Computed values

TaWMoAs3 (R3) by r2SCAN -> lowest zone-center optical phonon frequency (negative if imaginary) 121.1 cm-1
chalcopyrite MgGeAs2, at a pressure of 1.5 GPa by PBEsol -> lowest zone-center optical phonon frequency (negative if imaginary) 57.87 cm-1
SrCO3 (R3m, rhombohedral), +0.75% axial strain in the [0001] direction by SevenNet-0 (machine-learned potential) -> V/N 14 Å3/atom [measured: unstrained SrCO3 (Pnma): volume = 12.84 Å³/atom (diffraction)]
BaZn2GeAl (I4mm, tetragonal) by PBEsol -> V/N 21 Å3/atom